First-principles data

BeCuAgSiTe4 (space group Pc) by HSE06+D3 → magnetic moment 0.0 μB per atom
Ta49Si23 (space group P422), neutral Ta monovacancy, Ta-rich growth conditions by r²SCAN → formation energy -0.2 eV
LiAgAl2S4 (space group I-4), P on S's site by r2SCAN, against HSE06's band edges → defect's donor level, below the conduction-band bottom 3.40 eV, defect's acceptor level, above the valence-band top 1.67 eV, defect's deepest level, from the nearer band edge 1.67 eV, peak energy of the acceptor's emission 1.86 eV, defect's classical barrier to capture 2.31 eV
Zr3Ge2O10 (space group I41/a), ion: O, by: vacancy, directions: 1 by a learned potential (on structures that it relaxed and DFT didn't) → migration barrier for O by vacancies along the easiest path, by a learned potential 1.43 eV
Sc6Pd6CuAl16 (space group Fm-3m) by r²SCAN → shear modulus 70 GPa, Young's modulus 175 GPa
tantalum disilicide (TaSi2) (space group Fddd) by r2SCAN, at 300 K with vibrations → volume at 300 K with vibrations by r2SCAN 14.67 Å³ per atom; vs observed: TaSi2 (P6422): volume 14.47 Å³/atom (diffraction)
(51-1)-oriented Ca3Mn2C5N10 surface (space group C2/m), against: CdTe by r2SCAN+rVV10 → semilocal ionisation energy 4.15 eV, semilocal electron affinity 1.45 eV
Ba3PO2N2F (space group C2/c) by HSE06 → theoretical least direct gap 4.37 eV, theoretical band gap with spin-orbit coupling 4.23 eV
(001)-oriented Ru4Sm3Ge13 surface (space group P-4m2) by r²SCAN → surface energy 0.7 J/m²
Ta3Si (space group Pnma) by r²SCAN → volume 17 Å³ per atom
Cs2RuRh3Sb4 (space group C222) by GGA-PBEsol → formation energy -0.4 eV per atom
Ac2NF (space group R-3m) by r²SCAN → formation energy -2.0 eV per atom
ordered Ba0.5Sr0.5AlGeN3 (space group P21) by HSE06 → theoretical least direct gap 4.20 eV, theoretical band gap with spin-orbit coupling 4.18 eV, density 5.26 g/cm³, energy above competing phases 18 meV/atom
cubic perovskite MgAgF3 by r²SCAN → formation energy -2.8 eV per atom
CaGeI4 (space group Cmmm) by HSE06 → theoretical least direct gap 3.05 eV
AcAlO3 (space group Pm-3m) by r²SCAN → shear modulus 135 GPa, Young's modulus 331 GPa
PbCu2TiS4 (space group P3121) by HSE06 → theoretical least direct gap 2.30 eV, theoretical band gap with spin-orbit coupling 1.90 eV, density 4.86 g/cm³, energy above competing phases 60 meV/atom
Li2Cu2Mg2PH4Cl9 (space group P1) by r²SCAN → magnetic moment 0.0 μB per atom
HfRu2Si (space group Fm-3m) by r2SCAN+rVV10 → magnetic moment 0.0 μB per atom
W16NbTa15O87Te (space group Cm) by r2SCAN+rVV10 → magnetic moment 0.0 μB per atom
Zn3Ba4GeF16 (space group P1) by r²SCAN → bulk modulus 51 GPa
sodium ditungstate (Na2W2O7) (space group Cmce) by G₀W₀@r2SCAN (with r2SCAN's spin-orbit coupling added) → theoretical least direct gap by G0W0 with spin-orbit coupling 6.19 eV, theoretical excess of the least direct gap over the band gap by G0W0 with spin-orbit coupling 0.00 eV
K19InSnC11N22 (space group P1) by r2SCAN+rVV10 → bulk modulus 30 GPa
Y2O4 (space group C2/m) by r2SCAN+rVV10 → formation energy -3.2 eV per atom
CsDyO2 (space group P63/mmc) by G₀W₀@r2SCAN (remark: 4f levels left out) → theoretical band gap by G0W0 4.90 eV
Tl2Ge3S4 (space group P-3m1) by r2SCAN+rVV10 → magnetic moment 0.0 μB per atom
scandium(III) sulfide (Sc2S3) (space group Fddd), (010)-oriented surface by the study of adsorption in HSE06 (starting from r2SCAN's structures) → adsorption energy of S by HSE06 0.24 eV
Zr4Mn3Fe3Ni2 (space group P-6m2) by r²SCAN → magnetic moment 1.1 μB per atom
(111)-oriented Ni2GeSe surface (space group Pmma) by r²SCAN (remark: on (111), next to Ge and Ni) → energy of H2's fragments side by side in r2SCAN -0.01 eV
gadolinium pyrosilicate (Gd2Si2O7) (space group P21/c) by r2SCAN+U ΔSCF → Stokes shift of Ce³⁺ 0.44 eV
AgNa7Si4O12 (space group P1) by r²SCAN → shear modulus 35 GPa, Young's modulus 91 GPa
SnBaO2 (space group C2/c) by HSE06 → theoretical band gap 2.7 eV